First-principles data

formula & symmetry & observed & method & result \\
\hline
O$_6$Pb$_2$SiTi & Fm$\bar{3}$m, No. 225 & - & DFT (PBEsol) & density 8.819 g/cm³; nearest-neighbor distance averaged over all atoms 2.014 Å; a-axis length 7.615 Å; Si-site bond length averaged over the 6 nearest neighbours 1.825 Å \\
Ir$_2$TiW & P4/mmm, No. 123 & - & DFT (PBEsol) & density 17.39 g/cm³; nearest-neighbor distance averaged over all atoms 2.725 Å; a-axis length 2.801 Å; c lattice constant 7.496 Å; Ir-site bond length averaged over the 13 nearest neighbours 2.828 Å \\
La$_2$NiS$_6$Zn & R$\bar{3}$, No. 148 & - & DFT (PBE) & density 4.927 g/cm³; nearest-neighbor distance averaged over all atoms 2.447 Å; a-axis length 6.916 Å; c lattice constant 14.51 Å; S-site bond length averaged over the 2 nearest neighbours 2.407 Å \\
Fe6CoPtNi2 & P4mm & - & DFT (PBEsol) & density 10.19 g/cm³; nearest-neighbor distance averaged over all atoms 2.462 Å; a-axis length 2.666 Å; c lattice constant 16.20 Å; Pt-site bond length averaged over the 12 nearest neighbours 2.656 Å \\
Ga$_6$InSb$_7$ & R3m, No. 160 & - & DFT (PBE) & density 5.309 g/cm³; nearest-neighbor distance averaged over all atoms 2.702 Å; a-axis length 4.439 Å; c lattice constant 76.18 Å; In-site bond length averaged over the 4 nearest neighbours 2.809 Å \\
CuFeH$_6$K$_2$ & P4/mmm, No. 123 & - & DFT (PBE) & density 2.993 g/cm³; nearest-neighbor distance averaged over all atoms 1.878 Å; a-axis length 3.513 Å; c lattice constant 9.153 Å; mean first-shell distance at the H site 1.729 Å \\
HfS$_4$Zr & P3m1, No. 156 & - & rev-vdW-DF2 & density 4.898 g/cm³; nearest-neighbor distance averaged over all atoms 2.554 Å; a-axis length 3.636 Å; c lattice constant 23.57 Å; Hf-site bond length averaged over the 6 nearest neighbours 2.547 Å \\
α-quartz GeO$_2$ & - & density 4.28 g/cm³ (hexagonal quartz-like), a = 4.987, c = 5.652 Å (alpha-quartz type, 300 K, diffraction) & DFT (PBE) & density 4.031 g/cm³; a-axis length 5.089 Å; c lattice constant 5.766 Å; minimum nearest-neighbour distance for Ge 1.766 Å \\